DFT results

SrCaHf2O6 (P4/mmm) was studied in DFT (PBEsol), where its volume equals 13.6 Å³ per atom.
NaI (Fm-3m) (at 1 GPa) was studied in SevenNet-l3i5 (machine-learned potential), where its volume equals 32.9 Å³ per atom. As measured, NaI (Fm-3m) at ambient pressure has a volume of 33.90 Å³/atom (diffraction).
PbGe (P63mc) (+1.5% biaxial strain in the (11-20) plane) was studied in LAK, where its volume equals 35.3 Å³ per atom.
Within PET-OMAD-S (machine-learned potential), Ruddlesden-Popper Sr2HfO4 (I4/mmm) is found to have a volume of 15.0 Å³ per atom.
Within DFT (PBE), rhombohedral Al6ScInN8 (R-3m, no. 166) ((0001)-plane biaxial strain: -1%) is found to have a volume of 9.2 Å³ per atom.
TaWS4 (P-6m2) (+0.5% biaxial strain in the (0001) plane) was studied in optB88-vdW, where its volume equals 19.3 Å³ per atom.
cubic PdFe (Pm-3m, no. 221) was studied in PET-OMat-S (machine-learned potential) (remark: not the ground state), where its volume equals 14.1 Å³ per atom.
Within PET-OMAD-S (machine-learned potential), monoclinic GaAl4As5 (Cm, no. 8) is found to have a volume of 22.9 Å³ per atom.
cubic VCo2Ge (Fm-3m, no. 225) (P = 8 GPa) was studied in CHGNet 0.3.0 (machine-learned potential), where its volume equals 11.6 Å³ per atom.
orthorhombic Rb2PtS2 (Immm, no. 71) ((001)-plane biaxial strain: -1.5%) was studied in DFT (PBE), where its volume equals 26.7 Å³ per atom. Experimentally, unstrained Rb2PtS2 (Immm) has a volume of 26.33 Å³/atom (diffraction).
Within PET-OMat-S (machine-learned potential), orthorhombic Ni3AgCu2Sn2 (Pmm2, no. 25) is found to have a volume of 14.4 Å³ per atom.
trigonal Cd2SSe (P3m1, no. 156) was studied in r2SCAN+D4, where its volume equals 26.8 Å³ per atom.
W3MoSe8 (Pmm2) was studied in PET-OMAD-S+D3(BJ) (machine-learned potential), where its volume equals 18.8 Å³ per atom.
Within DFT (LDA), In2GaAlSb4 (Pmm2) (-2% uniaxial strain along [010]) is found to have a volume of 30.6 Å³ per atom.
orthorhombic Pt3ZnO6 (Cmmm, no. 65) (under uniaxial strain of +1.5% in the [100] direction) was studied in DFT (r2SCAN), where its volume equals 11.4 Å³ per atom.
Zr3TaTe8 (P2/m) was studied in r2SCAN+D3(BJ), where its volume equals 29.6 Å³ per atom.
In2Ge2O7 (Fd-3m) (at 6 GPa) was studied in PET-OMAD-S (machine-learned potential), where its volume equals 10.3 Å³ per atom. Experiment gives In2Ge2O7 (C2/m) at ambient pressure a volume of 12.73 Å³/atom (300 K, diffraction).
wurtzite InSb (P63mc) (at 0.5 GPa) was studied in DFT (PBE), where its volume equals 36.1 Å³ per atom. Experiment gives InSb (F-43m) at ambient pressure a volume of 33.98 Å³/atom (diffraction).
cubic MoSi (P213, no. 198) ((110)-plane biaxial strain: -1.2%) was studied in SevenNet-0 (machine-learned potential), where its volume equals 14.5 Å³ per atom.
Within SevenNet-l3i5 (machine-learned potential), monoclinic GaAl3N4 (Cc, no. 9) is found to have a volume of 10.9 Å³ per atom.
Within SevenNet-0+D3(BJ) (machine-learned potential), trigonal Li2BaMgP2O8 (P-3m1, no. 164) is found to have a volume of 12.0 Å³ per atom.
tetragonal KScTi2O6 (P4/mmm, no. 123) was studied in DFT (PBE), where its volume equals 11.6 Å³ per atom.
Within DFT (PBE), cubic CaTaSbO6 (F-43m, no. 216) is found to have a volume of 13.8 Å³ per atom.
Within MACE-MPA-0+D3(BJ) (machine-learned potential), tetragonal yttrium tantalate (YTaO4) (I-4m2, no. 119) ((001)-plane biaxial strain: +0.8%) is found to have a volume of 15.1 Å³ per atom. Experiment gives unstrained YTaO4 (P2/c) a volume of 12.21 Å³/atom (diffraction).
Within PBE+U, Ca2CoAsO6 (C2/m) is found to have a volume of 11.0 Å³ per atom.
Within DFT (PBEsol), orthorhombic CaAl2HfO6 (Imm2, no. 44) (under uniaxial strain of -1.2% in the [100] direction) is found to have a volume of 9.8 Å³ per atom.
Within DFT (PBEsol), MnFePt6 (P4/mmm) is found to have a volume of 14.4 Å³ per atom.
trigonal NbW2CN2 (P3m1, no. 156) was studied in DFT (PBEsol), where its volume equals 10.4 Å³ per atom.
Sc4Ru2InAl (Pmmm) was studied in PW91, where its volume equals 18.9 Å³ per atom.
monoclinic SnSi3O8 (C2/m, no. 12) was studied in DFT (PBE), where its volume equals 9.1 Å³ per atom.
cubic PtNiSi (F-43m, no. 216) was studied in DFT (PBE), where its volume equals 14.7 Å³ per atom.
Within DFT (PBEsol), chalcopyrite copper indium diselenide (I-42d, no. 122) is found to have a volume of 24.1 Å³ per atom. Measurements on it find a volume of 24.29 Å³/atom (diffraction).